First-principles data

Zr$_{3}$Si (#221) / r2SCAN / calculated bandgap 0.00 eV; vs measured: Zr3Si (Ti3P type, P42/n): band gap = 0 eV (a metal, no gap)
bcc Ba, uniaxial [111] strain of -2.4% / r2SCAN / electronic DOS in a window of about ±0.2 eV centered on the Fermi energy 1.229 states/eV per atom / Fermi-surface average of v$_{F}$ 3.982 10⁵ m/s / orientationally averaged unscreened plasma frequency 2.937 eV / ab-plane unscreened plasma frequency 2.971 eV / free-carrier plasma energy in the c direction 2.866 eV / directionally averaged resistivity–mean free path product 25.17 10⁻¹⁶ Ω m²
Mg$_{2}$CaAs$_{2}$ (#164), in the unit cell of CaMg$_{2}$Sb$_{2}$ / PBEsol / effective mass of electrons 0.07 m₀
Ta3HfC4 (P4/mmm) / r2SCAN (remark: doubtful: it includes the strain energy of another functional's geometry) / formation energy from the elements -0.84 eV per atom
B1 TaC, (001) in-plane biaxial strain of -0.8% / PET-OMAD-S (machine-learned potential) (remark: without LO-TO splitting) / maximum zone-center phonon frequency (no LO-TO splitting) 590 cm⁻¹
VLuSe$_{4}$ (#141) / r2SCAN / mean atomic volume 26.8 Å3/atom
ZnSe (#225) / LDA (remark: doubtful) / electronic DOS in a window of about ±0.2 eV centered on the Fermi energy 0.296 states/eV per atom
SnTi$_{2}$ (#194) / PBEsol / elastic tensor component C$_{44}$ 54.15 GPa / ν$_{H}$ 0.280 / speed of sound (longitudinal, polycrystalline) 5.616 km s⁻¹ / transverse sound velocity v$_{t}$ of the polycrystalline aggregate 3.105 km s⁻¹ / θ$_{D}$ from elastic constants 395.2 K
Heusler SnNi$_{2}$Lu (#225) / PBEsol / elastic tensor component C$_{44}$ 53.17 GPa / ν$_{H}$ 0.343 / speed of sound (longitudinal, polycrystalline) 4.262 km s⁻¹ / transverse sound velocity v$_{t}$ of the polycrystalline aggregate 2.084 km s⁻¹ / θ$_{D}$ from elastic constants 278.2 K
rock-salt HfC (#225) / PBE / electronic DOS in a window of about ±0.2 eV centered on the Fermi energy 0.142 states/eV per atom / orientationally averaged unscreened plasma frequency 3.542 eV / directionally averaged resistivity–mean free path product 27.33 10⁻¹⁶ Ω m²
cubic CdF$_{2}$, at 5 GPa / GW (G₀W₀@PBE) / calculated lowest direct bandgap 6.508 eV; vs measured: CdF2 (Fm-3m) at ambient pressure: smallest direct gap = 8.4 eV
TiSe (#187), in the unit cell of TiS / r2SCAN / calculated bandgap 0.00 eV
calcite-type CdCO$_{3}$, uniaxial [0001] strain of +1.5%, laterally clamped / PBEsol / total energy per atom referenced to zero strain 0.620 meV per atom / uniaxial stress σ (positive in tension) 1.440 GPa
AlB2-type TiB$_{2}$, (0001) in-plane biaxial strain of +1% / PBE / electronic DOS in a window of about ±0.2 eV centered on the Fermi energy 0.136 states/eV per atom / orientationally averaged unscreened plasma frequency 3.382 eV / free-carrier plasma energy in the c direction 3.201 eV / directionally averaged resistivity–mean free path product 24.64 10⁻¹⁶ Ω m² / ρλ perpendicular to the c-axis 23.07 10⁻¹⁶ Ω m² / ρ × λ parallel to the c axis 28.50 10⁻¹⁶ Ω m²
Al$_{2}$NP (#115) / LDA / electronic DOS in a window of about ±0.2 eV centered on the Fermi energy 0.099 states/eV per atom / modulus of rigidity (Hill average) 62.78 GPa / E$_{Hill}$ 162.3 GPa / elastic tensor component C$_{11}$ 209.4 GPa / elastic tensor component C$_{12}$ 80.62 GPa / elastic tensor component C$_{13}$ 105.8 GPa
CdAg$_{2}$ (#166) / r2SCAN / ρ × λ parallel to the c axis 9.930 10⁻¹⁶ Ω m²
HfSe$_{2}$ (#14) / PBEsol / modulus of rigidity (Hill average) 34.91 GPa / E$_{Hill}$ 87.29 GPa / ν$_{H}$ 0.250 / speed of sound (longitudinal, polycrystalline) 3.541 km s⁻¹ / transverse sound velocity v$_{t}$ of the polycrystalline aggregate 2.043 km s⁻¹
rhombohedral perovskite NbKO$_{3}$, at 6 GPa / r²SCAN+rVV10 / calculated bandgap 2.40 eV
NaI (Fm-3m) / GW (G₀W₀@PBE) / calculated bandgap 5.85 eV; vs measured: optical gap = 5.6 eV (lowest absorption peak)
Hf$_{2}$Ge (#140), (001) biaxial strain, ε$_{∥}$ = +1.5%, ε$_{⊥}$ = 0 / SevenNet-l3i5 (machine-learned potential) / total energy per atom referenced to zero strain 8.423 meV per atom / average of the two in-plane principal stresses (tension taken as positive) 4.478 GPa
HgK$_{2}$O$_{2}$ (#139) / PBEsol / mean atomic volume 21.1 Å3/atom; vs measured: volume = 21.47 Å³/atom (diffraction)
NbO (#221) / PBEsol / ν$_{H}$ 0.254 / speed of sound (longitudinal, polycrystalline) 8.018 km s⁻¹ / transverse sound velocity v$_{t}$ of the polycrystalline aggregate 4.602 km s⁻¹ / θ$_{D}$ from elastic constants 660.3 K; vs measured: Debye temperature = 657 K (ordered defect NaCl, calorimetric, extrapolated to 0 K)
rock-salt SrTe (#225), at 1 GPa / MS2 / mean atomic volume 36.5 Å3/atom
GaBAs$_{2}$ (#160), (0001) biaxial strain, ε$_{∥}$ = +2.4%, ε$_{⊥}$ = 0 / r2SCAN / total energy per atom referenced to zero strain 13.76 meV per atom / average of the two in-plane principal stresses (tension taken as positive) 4.820 GPa
AlLiSi (#216), at 10 GPa / LDA / mean atomic volume 14.8 Å3/atom; vs measured: AlLiSi (F-43m) at ambient pressure: volume = 17.38 Å³/atom (diffraction)
NiTiSi (#216), uniaxial [001] strain of +2.4%, laterally clamped / PBEsol / calculated bandgap 0.70 eV
Mo$_{3}$Nb (#65) / PET-MAD-S 1.6 (machine-learned potential) (remark: without LO-TO splitting) / maximum zone-center phonon frequency (no LO-TO splitting) 223 cm⁻¹
Mg$_{2}$Si (#225), uniaxial [111] strain of +1.6%, laterally clamped / WC (remark: doubtful: the gap is so narrow that the bands may be crossed or inverted) / calculated lowest direct bandgap 1.712 eV; vs measured: unstrained Mg2Si (antifluorite, Fm-3m): smallest direct gap = 2.27 eV (E0 transition at k = 0, tentative assignment, electroreflectance)
L10 ZnPt (#123), at 2.5 GPa / optB88-vdW / lowest zone-center optical phonon frequency (negative if imaginary) 152.2 cm⁻¹
Mo$_{2}$Ta (#69) / PET-OMAD-S (machine-learned potential) (remark: without LO-TO splitting) / maximum zone-center phonon frequency (no LO-TO splitting) 230 cm⁻¹
GaB2N2P (I-4m2), +3.6% biaxial strain in the (001) plane / MACE-MPA-0 (machine-learned potential) / total energy per atom referenced to zero strain 13.05 meV per atom / average of the two in-plane principal stresses (tension taken as positive) 6.294 GPa
ZnSiN$_{2}$ (#166) / LDA / direction-averaged hole mass m$_{h}$ (harmonic mean) 0.672 m₀